Calculated properties

cubic MgAg4Sn (space group F-43m, #216) / r2SCAN / density of electronic states g(E) within roughly 0.2 eV on either side of the Fermi level: 0.161 states/eV per atom
monoclinic Tl4IrS4 (space group C2/m, #12) / MACE-MPA-0 (machine-learned potential) / E_f: -0.2 eV per atom
orthorhombic La4HF3Cl8 (space group Imm2, #44), under 0.5 GPa / HSE06+D3 / maximum distance from H to its first-shell neighbors: 2.382 Å / relative change in volume ΔV/V0: -2.686 %
hexagonal ordered GaTe0.5S0.5 (space group P-6m2, #187), 0% unlike-species pairs, P3m1 ordering / rev-vdW-DF2 / energy difference ΔE with respect to the P-3m1 arrangement having 0% dissimilar-atom pairs: -0.275 meV per atom
CrGaF6 (space group P-3) / r2SCAN / E_f: -3.0 eV per atom
tetragonal Ca6SiGeO2 (space group P4/mmm, #123) / HISS / calculated minimum direct band gap: 0.702 eV / modulus of rigidity (Hill average): 57.84 GPa / Young's modulus E in the Hill approximation: 134.3 GPa / stiffness matrix element C11: 143.6 GPa / stiffness matrix element C12: 27.14 GPa / stiffness matrix element C13: 27.16 GPa [experiment: Ca6SiGeO2 (alloy, Pnma): band gap 0.84 eV (diffuse reflectance)]
tetragonal Hf4Ru5Ga (space group P4/mmm, #123) / MACE-MPA-0 (machine-learned potential) / average volume per atom: 16 Å3/atom
tetragonal MgNi6Ga (space group P4/mmm, #123) / HSE06 / polycrystalline transverse sound velocity: 2.913 km s⁻¹ / θD from elastic constants: 428.1 K
orthorhombic Cs2ZnSi (space group Cmcm, #63) / LDA / electron effective mass: 0.30 m₀
tetragonal AgCo4 (space group I4/m, #87), (001) in-plane biaxial strain of -1.5% / PBEsol / a: 5.588 Å / c-axis length: 3.687 Å / density ρ: 9.914 g/cm^3 / average nearest-neighbor distance: 2.397 Å / shortest bond length from Ag to its first coordination sphere: 2.561 Å / maximum distance from Ag to its first-shell neighbors: 2.561 Å
InB3N3P (space group Amm2), at 2 GPa / r2SCAN / calculated VBM–CBM gap: 0.0 eV
MnN (space group I4/mmm), +2% biaxial strain in the (001) plane / HSE06 / calculated VBM–CBM gap: 0.0 eV
perovskite-type Mn4C (space group Pm-3m), +3.6% uniaxial strain along [001] / PBEsol+DMFT / largest long-lived d-shell local moment in the paramagnetic state: 2.922 Bohr magnetons / largest equal-time local magnetic moment of any d shell: 3.331 Bohr magnetons
tetragonal FeCo2Ga4 (space group I4/mmm, #139) / OFR2 / magnetization M: 0.0 μ_B/atom
orthorhombic In2GeS (space group Pmm2, #25) / PET-OMat-S (machine-learned potential) / relative energy vs. I-42d ordering: 6.202 meV per atom
rhombohedral Ta7Co6 (space group R-3m, #166), (0001) in-plane biaxial strain of +1% / PBEsol / calculated VBM–CBM gap: 0.0 eV
monoclinic ScInCS (space group P2/m, #10), uniaxial strain ∥ [001]: +1% / HSE06 / calculated VBM–CBM gap: 0.0 eV
cubic Cs2AuRhCl6 (space group Fm-3m, #225) / EV93 / calculated VBM–CBM gap: 0.3 eV
tetragonal Sr2RhPt3Si4 (space group P-4m2, #115) / r2SCAN+SOC / density of electronic states g(E) within roughly 0.2 eV on either side of the Fermi level: 0.472 states/eV per atom
SrTiV2O8 (space group P-3m1), started as P-3m1 / HSE06 / average volume per atom: 15 Å3/atom
monoclinic Au8Ba2Bi3As (space group Pm, #6) / WC / calculated VBM–CBM gap: 0.0 eV
cubic MgTaPt2 (space group Fm-3m, #225) / vdW-DF3-opt2 / minimum optical phonon frequency ω_min at the Γ point (imaginary modes negative): 33.57 cm^-1
monoclinic ZrHf2GeO8 (space group Cm, #8) / PBEsol / average volume per atom: 13 Å3/atom
monoclinic In2Sb2S3Te3 (space group P2/m, #10), [100], [010] shear strain component = +3.6% / r2SCAN+D4 / density of electronic states g(E) within roughly 0.2 eV on either side of the Fermi level: 0.218 states/eV per atom
tetragonal Mn3Ni (space group I4/mmm, #139) / LDA (remark: doubtful: it includes the strain energy of another functional's geometry) / E_f: 0.0 eV per atom
cubic In4Sn4SbAs3 (space group P-43m, #215) / r2SCAN / density ρ: 6.002 g/cm^3 / average nearest-neighbor distance: 3.027 Å / a: 7.076 Å / average of the 4 shortest interatomic distances from the As site: 3.027 Å
orthorhombic Pb2Al2O5 (space group Immm, #71) / r2SCAN / a: 3.973 Å / b-axis lattice constant: 6.085 Å / c-axis length: 15.27 Å / density ρ: 4.931 g/cm^3 / average nearest-neighbor distance: 1.866 Å [experiment: Pb2Al2O5 (cubic): density 6.65 g/cm³]
tetragonal LaScOS2 (space group P4/nmm, #129) / PBEsol / average volume per atom: 20 Å3/atom
tetragonal FePtNiCu (space group I-4m2, #119) / vdW-DF2 / average volume per atom: 14 Å3/atom
rhombohedral LuOF (space group R-3m, #166), using the TbOF cell parameters / PBEsol / average nearest-neighbor distance: 2.304 Å / average of the 8 shortest interatomic distances from the Lu site: 2.357 Å
MoB (space group I41/amd), +3% uniaxial strain along [001] / r2SCAN / a: 3.093 Å / c-axis length: 17.48 Å / density ρ: 8.480 g/cm^3 / average nearest-neighbor distance: 2.084 Å / shortest bond length from B to its first coordination sphere: 1.862 Å / maximum distance from B to its first-shell neighbors: 1.862 Å [experiment: unstrained MoB (tetragonal, I41/amd): a = 3.11, c = 16.95 Å; unstrained MoB (α, I41/amd): density 8.65 g/cm³]
monoclinic Ag2Pd3Sn (space group C2/m, #12) / PBEsol / E_f: -0.3 eV per atom